MS2 run on Y₃Sc₂Al₃O₁₂ garnet finished: a-axis lattice constant = 12.323 Å; vs experiment: a = 12.271 Å (garnet)
MS2 run on ZnAs (zinc arsenide) (No. 61) finished: a-axis lattice constant = 5.617 Å, b lattice parameter = 7.175 Å, cell length c = 7.491 Å; vs experiment: a = 5.679, b = 7.277, c = 7.559 Å (powder, X-ray diffraction, on the paper's own axes)
B3LYP run on Tm-Au compound TmAu₂ (No. 139) finished: a-axis lattice constant = 3.748 Å, cell length c = 9.043 Å; vs experiment: a = 3.644, c = 8.896 Å (diffraction)
PBE run on Eu₃S₄ (europium sulfide) (No. 220) finished: a-axis lattice constant = 8.569 Å; vs experiment: a = 8.533 Å (Th3P4 type)
BEEF-vdW run on Tl₃VS₄ (thallium vanadium sulfide) (No. 217) finished: a-axis lattice constant = 7.781 Å; vs experiment: a = 7.51 Å
vdW-DF3-opt2 run on D022 TiAl3 (I4/mmm) finished: a-axis lattice constant = 3.826 Å, cell length c = 8.591 Å; vs experiment: a = 3.85, c = 8.6 Å (TiAl3 type (DO22))
r2SCAN0 run on Fe₃Al₂Si₄ (iron aluminum silicide) (No. 63) finished: a-axis lattice constant = 3.673 Å, b lattice parameter = 12.330 Å, cell length c = 10.008 Å; vs experiment: a = 3.669, b = 12.385, c = 10.147 Å (293 K, diffraction, on the paper's own axes)
r2SCANh run on Bi₃FeMo₂O₁₂ (bismuth iron molybdenum oxide) (No. 15) finished: a-axis lattice constant = 16.908 Å, b lattice parameter = 11.644 Å, cell length c = 5.268 Å, β = 107.38 deg
HSE06 run on Pb2V2O5(SeO3)2 (P-1) finished: a-axis lattice constant = 6.925 Å, b lattice parameter = 7.232 Å, cell length c = 9.965 Å, α = 97.34 deg, β = 93.65 deg, lattice angle γ = 95.81 deg
LAK run on ZrSiS (No. 129) finished: a-axis lattice constant = 3.573 Å, cell length c = 8.263 Å; vs experiment: a = 3.544, c = 8.055 Å (tetragonal layered, powder XRD)
r2SCAN+D4 run on Pb₇Bi₄Se₁₃ (lead bismuth selenide) (No. 12) finished: a-axis lattice constant = 14.127 Å, b lattice parameter = 4.241 Å, cell length c = 23.758 Å, β = 96.81 deg; vs experiment: a = 13.991, b = 4.262, c = 23.432 Å (300 K, on the paper's own axes)
B3LYP run on karelianite (V₂O₃) finished: a-axis lattice constant = 5.057 Å, cell length c = 13.987 Å; vs experiment: a = 4.952, c = 14.003 Å (corundum, single crystal, metallic phase)
HSE06 run on AlI₃ (aluminum iodide) (No. 14) finished: a-axis lattice constant = 10.219 Å, b lattice parameter = 6.756 Å, cell length c = 12.759 Å, β = 108.33 deg
LDA run on PbVO₂(SeO₃)F (No. 61) finished: a-axis lattice constant = 8.004 Å, b lattice parameter = 12.633 Å, cell length c = 9.618 Å; vs experiment: a = 8.147, b = 13.026, c = 9.812 Å (293 K, diffraction, on the paper's own axes)
BEEF-vdW run on A15 Mo3Al (Pm-3n) finished: a-axis lattice constant = 4.974 Å; vs experiment: a = 4.95 Å (A15)
SCAN run on B2 LuPd finished: a-axis lattice constant = 3.391 Å; vs experiment: a = 3.422 Å (diffraction)